First-principles data

We ran r2SCAN+rVV10 on monolayer SnSe in contact with Pt (110) (remark: the sheet didn't stay whole) and found that its unrelaxed W_sep is 3.27 J/m², its vertical distance between the monolayer and the surface is 1.65 Å, its work function Φ of the contact is 5.40 eV and its VL shift on addition of the two-dimensional layer is -1.26 eV.
We ran r2SCAN+rVV10 on rock-salt calcium oxide in Fm-3m, cubic and found that its V/N is 13.7 Å³ per atom. When it is measured, the volume is 13.92 Å³/atom (298 K, diffraction).